DFT (PBE) gives GaTa [Cmmm, No. 65] (-3% uniaxial strain parallel to [010]) a lattice parameter a of 3.685 angstrom, a unit-cell parameter b of 4.289 angstrom, a c-axis length of 4.203 angstrom, a volumetric mass density of 12.53 g/cc, a ⟨dNN⟩ of 2.795 angstrom and a distance from gallium to the closest atom in its first coordination shell of 2.795 angstrom.
PET-OMAD-S (machine-learned potential) gives ZnSiN2 [P3m1, No. 156] (-0.8% uniaxial strain parallel to [1-100]) an elastic strain energy of 0.610 meV per atom and a σ (uniaxial, tension positive) of -2.174 GPa.
DFT (PBEsol) predicts that SrFCl [P63/mmc, No. 194] (lattice fixed to that of SrFBr) has a ⟨dNN⟩ of 2.688 angstrom and an average distance from the Cl site to its 12 nearest neighbors of 3.277 angstrom.
MACE-MPA-0+D3(BJ) (machine-learned potential) gives InAl5N6 [P3m1, No. 156] a mean atomic volume of 11.2 Å³ per atom.
DFT (PBEsol) predicts that K3ClBr2 [P-6m2, No. 187] (ordered P-6m2 structure with 38% unlike-atom pairs) has a lattice parameter a of 4.429 angstrom, a c-axis length of 11.88 angstrom, a volumetric mass density of 2.570 g/cc and a ⟨dNN⟩ of 3.216 angstrom.
rigid-ion Morse (force field) predicts that Zr2SiGeO8 [Pmmm, No. 47] has a mean atomic volume of 11.0 Å³ per atom.
MACE-MPA-0 (machine-learned potential) gives In2AlGaS6 [R3] a lowest zone-center optical phonon frequency (negative if imaginary) of 67.85 cm⁻¹.
PET-OMat-S (machine-learned potential) gives MnPtNi2 [Cmmm, No. 65] (remark: not the ground state) a formation energy of -0.16 eV/atom.
PET-OMat-S+D3(BJ) (machine-learned potential) gives BaTiO3 [Amm2, No. 38] (+0.75% uniaxial strain parallel to [001]) a mean atomic volume of 13.2 Å³ per atom. In experiments on unstrained BaTiO3 (Amm2), the volume is 12.85 Å³/atom (diffraction).
DFT (PBE) predicts that ordered Mg0.5Cd0.5Se [P3m1, No. 156] (ordered P3m1 structure with 38% unlike-atom pairs) has an E − E(P63mc ordering) of -0.894 meV per atom.
DFT (PBEsol) predicts that Nb2CPb [P63/mmc] has a K0 of 162 GPa.
DFT (PBE) gives cubic SrF2 [Fm-3m, No. 225] (+0.5% biaxial strain parallel to (001)) an electron effective mass m* of 0.52 m_e.
LAK gives omeiite (OsAs2) a theoretical band gap of 0.93 eV. As measured, it has a band gap of 0.9 eV (C18).
PET-OMat-S (machine-learned potential) predicts that VTiGe2Si2 [F222] has a formation energy of -0.37 eV/atom.
GW (G₀W₀@PBEsol) gives AlBN2 [P3m1, No. 156] a theoretical minimum direct band gap of 6.619 eV.
SCAN predicts that LuY [Pm-3m, No. 221] (remark: doubtful: it includes the strain energy of another functional's geometry) has a structural energy difference relative to the P-6m2 form of 101.4 meV per atom.
PET-OMAD-S (machine-learned potential) gives L12 Ag3Mg [Pm-3m] (remark: without LO-TO splitting) a highest optical phonon frequency at Γ of 229 cm⁻¹.
DFT (PBE) gives anatase-type SnO2 a lowest zone-center optical phonon frequency (negative if imaginary) of 140.6 cm⁻¹, a mean high-frequency relative permittivity of 4.302 and a directionally averaged long-wavelength refractive index of 2.074. Measurements on SnO2 (P42/mnm) find an electronic permittivity of 4.05 (average over crystal directions) and a refractive index of 2 (at 589 nm).
DFT (PBEsol) predicts that tetragonal PtS (-2% biaxial strain parallel to (001)) has a lowest zone-center optical phonon frequency (negative if imaginary) of 106.7 cm⁻¹.
DFT (LDA) predicts that TaPbSe2 [P-6m2, No. 187] has a mean atomic volume of 23.2 Å³ per atom. Experimentally, it has a volume of 23.96 Å³/atom (diffraction).
DFT (PBE) predicts that FeCoAl2As2 [R-3m] (+1% biaxial strain in the (11-20) plane) has a mean density of states in a window of roughly ±0.2 eV centred on EF of 0.688 states/eV per atom, a spin polarization near the Fermi level of -33.99 %, a max. atomic spin moment ms of 0.426 μ_B, an elastic strain energy of 1.805 meV per atom and an average in-plane stress (tensile positive) of 1.943 GPa.
DFT (r2SCAN) predicts that YScBN3 [Pm, No. 6] has an orientationally averaged effective hole mass (harmonic average) of 1.128 m_e.
rSCAN predicts that a freestanding sheet of BiSbSe2Te (ε_biax = +1.5% in plane) has a theoretical minimum direct band gap of 1.290 eV.
PW91 gives WPbS2Se2 [P3m1, No. 156] (remark: doubtful: it includes the strain energy of another functional's geometry) a formation energy of -0.07 eV/atom.
DFT (PBEsol) gives Pd4GeSi3 [Pm] (+3.6% biaxial strain in the (001) plane, other dimensions held) a mean density of states in a window of roughly ±0.2 eV centred on EF of 0.247 states/eV per atom, an elastic strain energy of 38.20 meV per atom and an average in-plane stress (tensile positive) of 10.46 GPa.
SevenNet-l3i5 (machine-learned potential) gives ordered In0.5Ga0.5N [P-4m2, No. 115] (+1.5% uniaxial strain parallel to [001]) a lowest zone-center optical phonon frequency (negative if imaginary) of 144.8 cm⁻¹.
DFT (LDA) gives Zr2S3Te [Pmn21] (-1% biaxial strain in the (010) plane) (remark: doubtful) a mean density of states in a window of roughly ±0.4 eV centred on EF of 0.408 states/eV per atom.
DFT (PBE) predicts that ordered WS0.25Se1.75 [P3m1, No. 156] has a theoretical minimum direct band gap of 1.092 eV.
DFT (PBE) gives ZrS2 [P21/c, No. 14] an orientationally averaged effective hole mass (harmonic average) of 0.449 m_e.
LAK gives TaPd [P4/nmm] a mean density of states in a window of roughly ±0.2 eV centred on EF of 0.463 states/eV per atom and an average Fermi velocity of 5.000 10⁵ m/s.
SevenNet-l3i5+D3(BJ) (machine-learned potential) predicts that Ba2PbSnF8 [P4mm] has a modulus of rigidity (Hill average) of 12.96 GPa, an E_Hill of 33.13 GPa, an elastic stiffness c11 of 87.26 GPa, an elastic stiffness c12 of 1.60 GPa, an elastic stiffness c13 of 18.76 GPa and an elastic stiffness c33 of 19.60 GPa.
DFT (PBEsol) predicts that Nb3CN2 [P-3m1, No. 164] (-2.4% biaxial strain parallel to (0001)) has a mean atomic volume of 10.4 Å³ per atom.